When neutral Sn on the Pt site (Sn(Pt)) (next to 4 Pd and 8 Pt) in Pt6PdSn intermetallic [P4/mmm, No. 123] (32-atom cell) is calculated with LDA (VWN), the mean density of states in a window of roughly ±0.4 eV centred on E_F is 0.916 states/eV per atom.

We ran DFT (PBEsol) on BaAg4 intermetallic [Fmmm, No. 69] and found that its mean density of states in a window of roughly ±0.4 eV centred on E_F is 0.339 states/eV per atom.

We ran SevenNet-0 (machine-learned potential) on RuIr3Co2 intermetallic [P-1, No. 2] (remark: not the ground state) and found that its cell volume per atom is 13.4 Å³ per atom.

We ran r2SCAN meta-GGA on an As-for-P substitution (As(P)) in CaAuP (calcium gold phosphide) [P63/mmc, No. 194] (1 in 8) and found that its substitutional energy is 0.04 eV.

We ran WC on a C-for-B substitution (C(B)) in SrRh2B2 (strontium rhodium boride) [Fddd, No. 70] (1 in 12) and found that its mean density of states in a window of roughly ±0.4 eV centred on E_F is 0.269 states/eV per atom.

When a Na-for-Ca substitution (Na(Ca)) in Ca2SnO4 (calcium tin oxide) [Pbam, No. 55] (1 in 8) is calculated with BLYP (remark: doubtful: it includes the strain energy of another functional's geometry), the substitutional energy is 4.76 eV.

When In substituting for Ga in Fe5Ga [C2/m] (1 in 4) is calculated with DFT (PBEsol), the substitutional energy is 1.47 eV.

When the (100) surface of AgZnVO4 [I-4] (10.1 Å film) is calculated with PBEsol+U, the ionisation energy is 6.73 eV.

We ran HSEsol on an atomically thin sheet of BiSb5SeTe8 [Cm, No. 8] (1 layer) and found that its calculated energy gap is 1.02 eV.

When a neutral native Si interstitial (Si(i)) in Y3Ag2Si4 (yttrium silver silicide) [C2/m, No. 12] (27-atom cell, from the pure elements) is calculated with PET-OMAD-S (machine-learned potential), the energy of formation is 1.28 eV.

We ran MACE-MPA-0 (machine-learned potential) on Pb substituting for Zr (next to 6 C) in Zr8In2C3N3 [P-3m1] (1 in 24) and found that its substitutional energy is 5.83 eV.

We ran vdW-DF2 on a neutral As vacancy (site 5 of 5) in Ga4Al3P2As5 [Cm] (42-atom cell) (remark: doubtful) and found that its net spin magnetization integrated over the cell is 0.263 μB and its maximum local spin moment is 0.045 μB.

We ran HSE06 hybrid DFT on a film, in (100) orientation, of PtSnSe (platinum tin selenide) (about 9 Å thick, with Si for the outermost Sn) and found that its calculated minimum direct band gap is 0.661 eV.

When Sn [P43212, No. 96] is calculated with r2SCAN meta-GGA, the cell volume per atom is 31.1 Å³ per atom. Experimentally, Sn (I41/amd) has a volume of 27.06 Å³/atom (298 K, diffraction).

When LaPt2Zn4 [P42/mnm] is calculated with DFT (PBEsol) (remark: without LO-TO splitting), the highest-frequency Γ mode without LO–TO splitting is 202 cm^-1.

We ran HSE06 hybrid DFT on the (010) face of SrZn2Al5 intermetallic [Immm, No. 71] (7.3 Å film) and found that its calculated energy gap is 0.00 eV.

We ran rVV10 on a Ga-for-Zn substitution (Ga(Zn)) (site 1 of 2) in Zn2In2S5 (zinc indium sulfide) [R3m, No. 160] (1 in 8) and found that its calculated E_LUMO − E_HOMO is 0.000 eV.

We ran r²SCAN+rVV10 on a neutral Te vacancy (site 4 of 4) in Zr3TiTe8 [C2/m] (24-atom cell) and found that its mean density of states in a window of roughly ±0.4 eV centred on E_F is 0.467 states/eV per atom.

When the (110) face of Sc3Ru2Cu intermetallic [P4/mmm, No. 123] (6.8 Å film) is calculated with r²SCAN-L, the work function φ is 4.03 eV.

When a Pb-for-Al substitution (Pb(Al)) (site 1 of 5) in InAl5AsSb5 [P3m1, No. 156] (1 in 20) is calculated with DD-r²SCANH (remark: doubtful), the net spin magnetization integrated over the cell is 0.000 μB and the maximum local spin moment is 0.000 μB.

We ran r2SCAN meta-GGA on Pd2AuZn intermetallic [P4/mmm, No. 123] and found that its length of lattice vector a is 2.943 Å, its c is 6.952 Å, its crystal density is 13.10 g cm⁻³, its average nearest-neighbor distance is 2.653 Å and its average distance d_avg from Pd to the 13 nearest atoms is 2.814 Å.

When the (110) surface of NbMnRuIr [F-43m] (4.4 Å film) is calculated with HSE06 hybrid DFT, the work function φ is 4.41 eV.

We ran LAK on NbAl8 intermetallic [R3m, No. 160] (far pair) and found that its mean density of states in a window of roughly ±0.4 eV centred on E_F is 0.380 states/eV per atom.

We ran HSE06+D3 on an atomically thin sheet of In3Ga3SeTe5 [Cm, No. 8] (1 layer) and found that its average nearest-neighbor distance is 2.626 Å, its thickness excluding van der Waals radii is 5.635 Å, its length of lattice vector a is 4.137 Å and its unit-cell edge length b is 24.30 Å.

When the (100) face of CeOsSi3 (cerium osmium silicide) [I4mm, No. 107] (6.2 Å film) is calculated with DFT (PBEsol), the surface formation energy is 1.69 J/m².

When the (100) face of MgZn2Al2 intermetallic [I4/mmm, No. 139] (9.7 Å film) is calculated with HSEsol, the calculated energy gap is 0.00 eV.

When the (11-20) face of Ca3InO (calcium indium oxide) [P63/mmc, No. 194] (10.2 Å film) is calculated with HISS, the calculated energy gap is 0.00 eV.

When the (10-10) surface of Cs3AuO [P63/mmc] (20.1 Å film) is calculated with vdW-DF3-opt1, the electron affinity (EA) is 1.79 eV.

When Bi substituting for Mo in CrMoF6 [R-3] (1 in 4) is calculated with HSE06 hybrid DFT, the calculated largest energy gap near the Fermi level is 2.977 eV, the calculated E_LUMO − E_HOMO is 2.977 eV, the net spin magnetization integrated over the cell is 21 μB and the maximum local spin moment is 2.610 μB.

We ran r2SCAN meta-GGA on KNa2AsO4 [I-42m, No. 121] and found that its cell volume per atom is 14.9 Å³ per atom.

We ran r²SCAN+D3(BJ) on the (010) surface of Sc4CP2 [Pbam] (15.5 Å film) and found that its mean density of states in a window of roughly ±0.2 eV centred on E_F is 0.791 states/eV per atom.

When the (10-10) face of BaRuV2O8 (barium ruthenium vanadium oxide) [P-3m1, No. 164] (4.8 Å film) is calculated with r2SCAN meta-GGA, the surface formation energy is 1.40 J/m².